How well do first-principles methods describe C2HO2Cl3 (P21/c)?

Volume. Calculations give 17.1 Å³/atom with r2SCAN+rVV10. Measurements give 17.98 Å³/atom (105 K, diffraction).